Computed values

* MnS (space group #166): PBE0 calculated band gap 3.58 eV
* AuNiIn (space group #194): revPBE calculated band gap 0.00 eV
* Sc<sub>2</sub>Se<sub>2</sub>Te, two-dimensional crystal, under an in-plane biaxial strain of +1.5%: HSE03 calculated band gap 1.25 eV
* PbAs2S4 (space group Pnma): PBEsol0 calculated band gap 2.03 eV
* 3C-SiC, (111) in-plane biaxial strain of +3%: GW (G0W0 from PBE) calculated band gap 2.03 eV [observed: unstrained SiC (β (cubic, 3C), F-43m): band gap = 2.3 eV]
* SnZn<sub>3</sub>Hf<sub>4</sub>O<sub>12</sub> (space group #204), uniaxial strain ε = +2.4% along [110]: HSE06@PBE (remark: doubtful: the step to a band edge, which was taken from another method's bands, may not hold here) calculated band gap 4.66 eV
* Cs<sub>2</sub>PbSnBr<sub>6</sub> (space group #123): HSE06@PBE calculated band gap 1.67 eV
* brownmillerite-type Sr<sub>2</sub>Fe<sub>2</sub>O<sub>5</sub> (space group #46), opposite spins on successive (100) layers: DFT-PBEsol calculated band gap 0.00 eV [observed: Sr2Fe2O5 (Ima2): band gap = 2.0 eV (film, optical transmission edge)]
* In<sub>3</sub>AlP<sub>2</sub>As<sub>2</sub> (space group #8): HSE06@PBE calculated band gap 1.35 eV
* Ca3In (space group Fm-3m), -2% biaxial strain in the (001) plane: WC calculated band gap 0.00 eV
* InSc<sub>3</sub>O<sub>6</sub> (space group #146): DFT-PBEsol calculated band gap 3.75 eV
* HfNiSi<sub>2</sub> (space group #123): LAK calculated band gap 0.00 eV
* La<sub>2</sub>Si<sub>2</sub>O<sub>7</sub> (space group #227), uniaxial strain ε = -2.4% along [001]: DFT-HSE06 calculated band gap 5.51 eV
* MgO (space group Fm-3m), +0.8% biaxial strain in the (111) plane: DFT-PBEsol calculated band gap 4.43 eV [observed: unstrained MgO (rock salt, Fm-3m): band gap = 7.83 eV]
* Sn<sub>2</sub>SeTe<sub>3</sub> (space group #156): DFT-r2SCAN calculated band gap 0.00 eV
* γ-TiCu, uniaxial strain ε = -1.5% along [110]: DFT-r2SCAN calculated band gap 0.00 eV